Simulation summary

r²SCAN run on monoclinic CaPb2WO6 (C2/m, No. 12) finished: electron effective mass = 0.83 m₀
MS0 run on rhombohedral thallium hexafluoroarsenate (R-3m, No. 166) finished: theoretical min. direct gap = 4.938 eV
LAK run on rhombohedral Sn3Si5 (R3m, No. 160), in the Ge3Si5 lattice finished: DOS near E_F (about ±0.2 eV) = 0.188 states/eV per atom
PET-MAD-S 1.6 (machine-learned potential) run on monoclinic Sn5GeSiC3 (Cm, No. 8) finished: formation energy = 0.68 eV per atom
SevenNet-l3i5 (machine-learned potential) run on trigonal Sr3Ti2SnO9 (P-3m1, No. 164) finished: average volume per atom = 12.8 Å^3/atom
HSE06 run on YHfCu2 (P4/mmm) (remark: doubtful: it includes the strain energy of another functional's geometry) finished: formation energy = -0.12 eV per atom
PBEsol on HSE06 bands + spin-orbit coupling run on Hf2N2S (P-3m1), at 4 GPa finished: isotropically averaged electron mobility μ_e at 300 K = 166.7 cm²/(V s), basal-plane electron mobility at 300 K = 194.7 cm²/(V s), c-axis electron mobility at 300 K = 110.6 cm²/(V s), direction-averaged hole drift mobility at 300 K = 185.6 cm²/(V s), μ_h (⊥ c, 300 K) = 163.0 cm²/(V s), 300 K hole mobility along the crystallographic c axis = 230.8 cm²/(V s)
PBEsol run on tetragonal PtRhIn2 (P4/mmm, No. 123) (remark: doubtful) finished: avg. Fermi velocity v_F = 6.648 10⁵ m/s
GFN1-xTB (tight binding) run on monoclinic Pb4SnTe5 (C2/m, No. 12) finished: B_0 = 98 GPa
MACE-MPA-0 (machine-learned potential) run on triclinic SnB2ZrS3O3 (P1, No. 1) finished: lowest zone-centre optic mode frequency (negative when imaginary) = 48.31 cm^-1
LDA run on orthorhombic aluminum selenide (Imm2, No. 44) finished: average volume per atom = 23.7 Å^3/atom; vs lab value: Al2Se3 (Cc): volume 24.63 Å³/atom (diffraction)
TASK run on rhombohedral Cs4STe (R-3m, No. 166) (remark: doubtful) finished: directionally averaged hole effective mass (harmonic mean) = 3.118 m₀
AM05 run on tetragonal La2Zn2AsSbO2 (P4mm, No. 99), +0.8% (001) biaxial strain finished: average volume per atom = 19.7 Å^3/atom
PBEsol run on Mg2Ga2O5 (R3m) finished: B_0 = 159 GPa
HSE06 run on rhombohedral Ge5Si3 (R3m, No. 160), +1.2% [11-20] uniaxial strain finished: theoretical min. direct gap = 1.188 eV, total energy per atom referenced to zero strain = 1.484 meV per atom, σ (uniaxial, tension positive) = 1.809 GPa
PBEsol run on triclinic Na2BeGeSe3S (P1, No. 1), -1.5% (001) biaxial strain finished: theoretical E_gap = 2.11 eV
r²SCAN run on YInSc2Te2 (P4mm), -0.8% biaxial strain in the (001) plane finished: average volume per atom = 26.3 Å^3/atom
r²SCAN run on orthorhombic Ca3SeSiC2 (Cmmm, No. 65) finished: electron effective mass = 0.30 m₀
PET-OMAD-S (machine-learned potential) run on cubic VMo3 (Fm-3m, No. 225) finished: average volume per atom = 14.7 Å^3/atom
r²SCAN run on orthorhombic Sr2Pt2Al (Immm, No. 71) finished: ρ_calc = 8.232 g/cm3, mean nearest-neighbor separation = 2.803 Å, lattice parameter a = 4.212 Å, lattice constant b = 5.857 Å, lattice constant c = 9.688 Å, ⟨d⟩ from the Al site to its 4 NNs = 2.545 Å
HSE06 run on orthorhombic BaSnZnSb2 (Cmc2_1, No. 36) (remark: without LO-TO splitting) finished: ω_max(Γ) = 153 cm^-1
PBEsol run on orthorhombic Sc4SnSiO4 (Cmmm, No. 65) finished: DOS near E_F (about ±0.4 eV) = 0.198 states/eV per atom, G_H = 34.23 GPa, Hill-averaged Young's modulus = 90.07 GPa, largest normal-mode wavenumber at the simulation cell's Brillouin-zone center = 700.8 cm^-1, polycrystalline Poisson's ratio ν (Hill average) = 0.316, polycrystalline P-wave velocity = 5.595 km s⁻¹
DD-PBE0 run on orthorhombic Cd2Be2S3Se (Pmm2, No. 25) finished: theoretical E_gap = 2.96 eV
MACE-MPA-0+D3(BJ) (machine-learned potential) run on orthorhombic BiGaO3 (Pcca, No. 54) finished: formation energy = -1.78 eV per atom
WC run on wurtzite magnesium telluride (P6_3mc, No. 186) finished: theoretical E_gap = 2.23 eV; vs lab value: band gap 3.49 eV (β, wurtzite, direct)
PBEsol run on orthorhombic VCrPt4 (Pmmm, No. 47), -1.5% [010] uniaxial strain finished: DOS near E_F (about ±0.2 eV) = 0.773 states/eV per atom, spin polarization near the Fermi level = 10.50 %, largest on-site spin moment = 1.044 μ_B, total energy per atom referenced to zero strain = 2.330 meV per atom, σ (uniaxial, tension positive) = -3.465 GPa
PBEsol run on orthorhombic BaAg2GaSn (Imm2, No. 44) finished: polycrystalline P-wave velocity = 3.344 km s⁻¹, S-wave velocity of the polycrystalline material = 1.636 km s⁻¹, elastic Debye temperature θ_D = 189.3 K
v2-sregTM run on orthorhombic Gd2MnFe2 (Immm, No. 71), at a pressure of 5 GPa finished: DOS near E_F (about ±0.2 eV) = 1.000 states/eV per atom, spin polarization near the Fermi level = 5.12 %, largest on-site spin moment = 6.957 μ_B
PBE0 run on In4GaAs4Sb (I-4m2), +1.5% biaxial strain in the (001) plane finished: theoretical min. direct gap = 0.487 eV
r²SCAN run on rhombohedral SrCaS2 (R-3m, No. 166), +3% biaxial strain parallel to (10-10), zero out-of-plane strain finished: theoretical min. direct gap = 3.515 eV
optPBE-vdW run on cubic IrPdCuGa (F-43m, No. 216), at a pressure of 10 GPa finished: lowest zone-centre optic mode frequency (negative when imaginary) = 154.3 cm^-1
PBEsol run on monoclinic Ba4CoCuO6 (C2/m, No. 12) finished: formation energy = -2.09 eV per atom